{"formula": "Ag4Cd", "sg": "Immm", "case": "at the lattice parameters of Ag4Zn", "xc": "DFT-r2SCAN", "remark": "without LO-TO splitting", "ω_max(Γ) [cm-1]": 176}
{"formula": "ordered PbSe0.5Te0.5", "sg": "P4/nmm", "case": "(001) in-plane biaxial strain of +0.8%", "xc": "SOGGA", "remark": "without LO-TO splitting", "ω_max(Γ) [cm-1]": 124}
{"formula": "HfSiCSn", "sg": "P3m1", "xc": "MACE-MPA-0 (machine-learned potential)", "remark": "without LO-TO splitting", "ω_max(Γ) [cm-1]": 714}
{"formula": "Nb4Rh4Ga2BiSb", "sg": "I-4", "case": "on the lattice of Nb4Co4Ga2BiSb", "xc": "DFT-r2SCAN", "remark": "without LO-TO splitting", "ω_max(Γ) [cm-1]": 315}
{"formula": "CaZrN2", "sg": "R-3m", "case": "at p = 3 GPa", "xc": "DFT-PBEsol", "remark": "without LO-TO splitting", "ω_max(Γ) [cm-1]": 614}
{"formula": "TaTi2N3", "sg": "P31m", "xc": "DFT-PBEsol", "remark": "without LO-TO splitting", "ω_max(Γ) [cm-1]": 604}
{"formula": "TiMo7", "sg": "P4/mmm", "case": "-3% biaxial strain in (001), no Poisson relaxation", "xc": "DFT-r2SCAN", "remark": "without LO-TO splitting", "ω_max(Γ) [cm-1]": 332}
{"formula": "Sc2S3", "sg": "R-3", "case": "at 1.5 GPa", "xc": "DFT-PBEsol", "remark": "without LO-TO splitting", "ω_max(Γ) [cm-1]": 359}
{"formula": "RbIBr2", "sg": "P6_3/mmc", "xc": "WC", "remark": "without LO-TO splitting", "ω_max(Γ) [cm-1]": 208}
{"formula": "FeCu2Ga4", "sg": "I4/mmm", "case": "at the lattice parameters of FeCu2Al4", "xc": "DFT-PBEsol", "remark": "without LO-TO splitting", "ω_max(Γ) [cm-1]": 291}
{"formula": "BaTe", "sg": "Pm-3m", "case": "-0.5% biaxial strain in the (001) plane", "xc": "DFT-PBEsol", "remark": "without LO-TO splitting", "ω_max(Γ) [cm-1]": 74}
{"formula": "AgHTe", "sg": "P2_1/m", "case": "at the lattice parameters of NaHTe", "xc": "MACE-MPA-0 (machine-learned potential)", "remark": "without LO-TO splitting", "ω_max(Γ) [cm-1]": 1767}
{"formula": "MgGe2S2Se", "sg": "Immm", "xc": "DFT-PBEsol", "remark": "without LO-TO splitting", "ω_max(Γ) [cm-1]": 241}
{"formula": "C5As4", "sg": "R3c", "xc": "r2SCAN+D3(BJ)", "remark": "without LO-TO splitting", "ω_max(Γ) [cm-1]": 1395}
{"formula": "ScZrTe", "sg": "P4/nmm", "xc": "DFT-PBEsol", "remark": "without LO-TO splitting", "ω_max(Γ) [cm-1]": 260}
{"formula": "Sn2GeSSe5", "sg": "P3m1", "case": "[11-20]–[1-100] shear strain: +3.6%", "xc": "r2SCAN+D3(BJ)", "remark": "without LO-TO splitting", "ω_max(Γ) [cm-1]": 330}
{"formula": "CsKRb2Te2", "sg": "P-3m1", "xc": "DFT-PBEsol", "remark": "without LO-TO splitting", "ω_max(Γ) [cm-1]": 109}
{"formula": "Co3Ag2Cu3", "sg": "P3m1", "xc": "DFT-r2SCAN", "remark": "without LO-TO splitting", "ω_max(Γ) [cm-1]": 290}
{"formula": "BeMg3S4", "sg": "I-42m", "xc": "DFT-r2SCAN", "remark": "without LO-TO splitting", "ω_max(Γ) [cm-1]": 489}
{"formula": "InAl3As4", "sg": "Pmm2", "xc": "GFN1-xTB (tight binding)", "remark": "without LO-TO splitting", "ω_max(Γ) [cm-1]": 376}
{"formula": "NaVI3", "sg": "P6_3/mmc", "xc": "B3LYP", "remark": "not the ground state; without LO-TO splitting", "ω_max(Γ) [cm-1]": 216}
{"formula": "Ga4NSb3", "sg": "Pmm2", "xc": "HSEsol", "remark": "without LO-TO splitting", "ω_max(Γ) [cm-1]": 567}
{"formula": "Al4CO4", "sg": "I-4", "xc": "DFT-PBEsol", "remark": "without LO-TO splitting", "ω_max(Γ) [cm-1]": 824}
{"formula": "beta-GaS", "sg": "P63/mmc", "xc": "HSE06+D3(BJ)", "remark": "without LO-TO splitting", "ω_max(Γ) [cm-1]": 377, "expt.": "highest zone-centre phonon = 359 cm⁻¹ (layered hexagonal, Raman spectroscopy)"}
{"formula": "FrCs3Cl4", "sg": "Cmmm", "xc": "HSEsol", "remark": "without LO-TO splitting", "ω_max(Γ) [cm-1]": 138}
{"formula": "Sr2MnPbTe4", "sg": "P2/m", "xc": "DFT-PBEsol", "remark": "without LO-TO splitting", "ω_max(Γ) [cm-1]": 144}
{"formula": "Ca2AuBi", "sg": "Fm-3m", "case": "-2.25% biaxial strain in (001), no Poisson relaxation", "xc": "DFT-HSE06", "remark": "without LO-TO splitting", "ω_max(Γ) [cm-1]": 187}
{"formula": "Y3Hg2Ga", "sg": "P4/mmm", "case": "at the lattice parameters of Y3Au2Ga", "xc": "DFT-HSE06", "remark": "without LO-TO splitting", "ω_max(Γ) [cm-1]": 173}
{"formula": "B2 CoGa", "case": "+1% axial strain in the [001] direction", "xc": "DFT-PBEsol", "remark": "without LO-TO splitting", "ω_max(Γ) [cm-1]": 244}
{"formula": "RbNaCdF6", "sg": "P312", "case": "[11-20]–[0001] shear strain: +4.5%", "xc": "DFT-r2SCAN", "remark": "without LO-TO splitting", "ω_max(Γ) [cm-1]": 458}
{"formula": "AlTe", "sg": "R-3m", "case": "started as C2/m", "xc": "rev-vdW-DF2", "remark": "without LO-TO splitting", "ω_max(Γ) [cm-1]": 430}
{"formula": "Pt2Ni2GeSi", "sg": "P4mm", "xc": "PET-OMat-S (machine-learned potential)", "remark": "without LO-TO splitting", "ω_max(Γ) [cm-1]": 427}